Calculated properties

PET-OMAD-S (machine-learned potential) run on Li2SrPH [Cmcm, orthorhombic] finished: volume = 16 Å³ per atom
rVV10 run on NbPtS3Te [Pm] finished: volume = 22 Å³ per atom
PBEsol run on TiMo2NbC4 [C2/m, monoclinic] finished: volume = 10 Å³ per atom
r2SCAN run on rutile-type iridium dioxide finished: volume = 11 Å³ per atom [experiment: volume 10.68 Å³/atom (diffraction)]
HSE06 run on NaBC [P6_3/mmc, hexagonal] finished: volume = 9 Å³ per atom
MACE-MPA-0 (machine-learned potential) run on TiNb2Ge6 [C222, orthorhombic] finished: volume = 16 Å³ per atom
PBEsol run on CaCrF5 [C2/c, monoclinic] finished: volume = 14 Å³ per atom [experiment: volume 14.11 Å³/atom (diffraction)]
r2SCAN run on Cu2ZrF8 [I422, tetragonal] finished: volume = 13 Å³ per atom
PET-OMat-S (machine-learned potential) run on Sc3Ir2Ni [P4/mmm, tetragonal] finished: volume = 17 Å³ per atom
PET-MAD-S 1.6+D3(BJ) (machine-learned potential) run on Rb2KNaPb4Sb4 [Cm] finished: volume = 37 Å³ per atom
optPBE-vdW run on TaWS4 [Pmma] finished: volume = 20 Å³ per atom
SCAN run on Ta7Ag [Im-3m, cubic] finished: volume = 17 Å³ per atom
PBEsol run on vanadium digermanide [P6_222, hexagonal] finished: volume = 14 Å³ per atom
HSE06 run on MgCd4SeTe4 [Cm] finished: volume = 34 Å³ per atom
PBEsol run on Ba2MoW5Se6 [Pm] finished: volume = 22 Å³ per atom
r2SCAN run on RbO2I [Cmcm, orthorhombic] finished: volume = 22 Å³ per atom